Simulation summary

When β-iron(II) sulphate is calculated with PBE+D3 (remark: D3 may have made this false; in its own antiferromagnetic order), the magnetic moment is 0.00 μ_B/atom.

We ran HSE on orthorhombic Ca2CuO3 (dicalcium cuprate) (No. 71) (remark: in its own antiferromagnetic order) and found that its magnetic moment is 0.00 μ_B/atom.

We ran r2SCANh on orthorhombic Fe7C3 (No. 62) and found that its magnetic moment is 1.69 μ_B/atom.

We ran rev-vdW-DF2 on orthorhombic Ni3V2O8 (nickel orthovanadate) (No. 64) (remark: in its own antiferromagnetic order) and found that its magnetic moment is 0.00 μ_B/atom.

When clinopyroxene LiCrGe2O6 (No. 14) is calculated with vdW-DF3-opt2 (remark: in its own antiferromagnetic order), the magnetic moment is 0.00 μ_B/atom.

We ran r²SCAN on cementite (triiron carbide) (No. 62) and found that its magnetic moment is 1.77 μ_B/atom. In experiments on it, the saturation moment per atom is 1.2 μB (cementite, 291 K, average per Fe atom at 18 C).

We ran DFT-LDA on cubic Pd2HfIn (No. 225) and found that its magnetic moment is 0.00 μ_B/atom.

When hexagonal ZrCl3 (zirconium(III) chloride) (No. 193) is calculated with rVV10, the magnetic moment is 0.00 μ_B/atom.

We ran PBE+U on hexagonal BaV6O11 (No. 194) and found that its magnetic moment is 0.56 μ_B/atom.

When C15 HfCo2 (No. 227) is calculated with r2SCAN+D4, the magnetic moment is 0.68 μ_B/atom.

We ran B3LYP on bcc elemental iron (No. 229) and found that its magnetic moment is 2.76 μ_B/atom. When it is measured, the saturation moment per atom is 2.221 μB (extrapolated to 0 K).

When B1 manganous oxide is calculated with revPBE (remark: in its own antiferromagnetic order), the magnetic moment is 0.00 μ_B/atom.

When LuCoC2 (Amm2) is calculated with rev-vdW-DF2, the magnetic moment is 0.00 μ_B/atom.

We ran B3LYP on L12 FePd3 and found that its magnetic moment is 1.14 μ_B/atom. Measurements on it find a saturation moment per atom of 1.09 μB (Cu3Au type, 0 K, ordered state).

We ran revPBE on cubic CoPt3 (No. 221) (remark: in its own antiferromagnetic order) and found that its magnetic moment is 0.00 μ_B/atom. Experimentally, it has a saturation moment per atom of 0.61 μB.

When xenotime ytterbium(III) phosphate is calculated with PBE+D3, the magnetic moment is 0.17 μ_B/atom.